Crystal & Space group & System & experiment & Functional & Remark & Result \\
\hline
In2Al2PSb3 & Pmm2 & - & - & r²SCAN+D4 & - & formation enthalpy -0.27 eV per atom \\
Zn4SeS2Te & No. 82 & (100) in-plane biaxial strain of +1% & - & Stillinger-Weber (force field) & - & E_strain 1.593 meV/atom; ⟨σ_∥⟩ (tension positive) 1.105 GPa \\
SnIn2Cu3Au3Pd3 & No. 2 & - & - & DFT-PBEsol & - & volume 15.8 A^3/atom \\
ZnS & P3m1 & +1.8% shear strain between [0001] and [1-100] & unstrained ZnS (phase not stated): electronic permittivity = 5.17, refractive index = 2.356 (298 K) & DFT (r2SCAN) & - & lowest zone-center optical phonon frequency (negative if imaginary) 33.75 cm-1; direction-averaged optical dielectric constant 5.410; zero-frequency electronic refractive index (directional average) 2.326 \\
K2HfTeO6 & Fm-3m & -1.2% uniaxial strain along [001] & - & r²SCAN+D3(BJ) & - & lowest zone-center optical phonon frequency (negative if imaginary) 134.3 cm-1; direction-averaged optical dielectric constant 3.826; zero-frequency electronic refractive index (directional average) 1.956; birefringence n_∥ − n_⊥ relative to the optic axis -0.005 \\
InSbTeSSe & Pm & - & - & rSCAN & doubtful: it includes the strain energy of another functional's geometry & formation enthalpy -0.25 eV per atom \\
ZnMg3Si2O8 & No. 8 & +2% strain applied along the [001] axis & - & DFT-PBEsol & - & volume 8.9 A^3/atom \\
OsV2 & No. 164 & - & - & DFT-PBEsol & - & volume 13.1 A^3/atom \\
Ge2P2Te5 & P-3m1 & - & - & rVV10 & - & bulk modulus 41 GPa \\
Be5Cd2Te7 & No. 160 & - & - & MACE-MPA-0 (machine-learned potential) & - & bulk modulus 54 GPa \\
tetragonal InAgSe2 & - & (110) in-plane biaxial strain of +1.5%, no out-of-plane cell relaxation & unstrained InAgSe2 (I-42d): highest zone-centre phonon = 219 cm⁻¹ (single crystal, polarised far-infrared reflectivity at room temperature) & DFT (r2SCAN) & without LO-TO splitting & maximum zone-center phonon frequency (no LO-TO splitting) 198 cm-1 \\
Pb4CdS4Se & R3m & - & - & SevenNet-l3i5 (machine-learned potential) & - & Voigt–Reuss–Hill shear modulus 19.86 GPa; Hill-averaged Young's modulus 52.30 GPa; C11 74.98 GPa; C12 39.40 GPa; C13 35.42 GPa; C33 60.91 GPa \\
Ni3MgB & No. 221 & - & - & DFT-PBEsol & - & electron-phonon coupling constant λ 0.691; conduction-electron mean free path at 300 K 2.790 nm \\
AgCu2Sr3As3 & No. 155 & - & - & DFT (r2SCAN) & - & volume 23.4 A^3/atom \\
orthorhombic CuGeO3 & Pmma & -1.5% uniaxial strain along [010] & unstrained CuGeO3 (Pmma): volume = 11.98 Å³/atom (diffraction) & rVV10 & not the ground state & volume 12.3 A^3/atom \\
Bi2HgInAs2 & No. 6 & - & - & DFT (r2SCAN) & - & lowest zone-center optical phonon frequency (negative if imaginary) 41.06 cm-1 \\